Computed values

[PBE] ordered In0.5Al0.5As0.5Sb0.5 [#25], neutral In antisite on the Al site, 32-atom cell, from the pure elements: formation energy = 0.26 eV
[PET-OMat-S (machine-learned potential)] InBP2 [#160]: bulk modulus = 80 GPa
[HSE06@PBE] ordered Si0.5Ge0.5O2 [#113], (100) surface, 8.7 Å film: computed smallest direct gap = 4.605 eV
[PBE+D3(BJ)] ordered GaSe0.5S0.5 [#160], 2D form, 3 layers: computed smallest direct gap = 1.360 eV
[PBEsol] WMo [Imma], (001) surface, 8.9 Å film: surface energy = 3.37 J/m²
[r2SCAN] ordered Sc0.5In0.5N [#166], neutral Li interstitial, under +1.6% of biaxial strain in the (0001) plane ({111} on the underlying cubic axes), 28-atom cell, from the pure elements (remark: doubtful: it includes the strain energy of another functional's geometry): formation energy = 3.37 eV
[PBE] ordered Cs0.5Li0.5Br [#129], neutral vacant Li site, 32-atom cell (remark: doubtful): net spin moment of the cell = 0.181 μB, largest spin moment on one atom = 0.062 μB
[PBE] RuIr [#164], (10-10) surface, 7.0 Å film: work function = 4.84 eV
[PBE] bismuth selenoiodide [#62]: lattice constant a = 8.807 Å, lattice constant b = 4.252 Å, lattice constant c = 12.06 Å, density = 6.099 g/cm³, mean distance to the nearest neighbour = 2.913 Å, shortest distance between two atoms = 2.745 Å; vs experiment: a = 8.707, b = 4.22, c = 10.584 Å (on the paper's own axes), density = 7.16 g/cm³ (298 K, X-ray)
[LDA] LiCaGaAs2 [#156], (11-20) surface, 4.2 Å film: electron affinity = 3.22 eV
[PBE] stishovite (silica) [#136], (110) surface, 6.0 Å film: surface energy = 0.75 J/m²; vs experiment: SiO2 (amorphous): mean surface energy = 0.259 J/m² (296 K, surface enthalpy, dried precipitated silica gel, heat of solution calorimetry)
[LDA] ordered Sn0.5Ge0.5O2 [#113], (100) surface, 9.3 Å film: electron affinity = 7.01 eV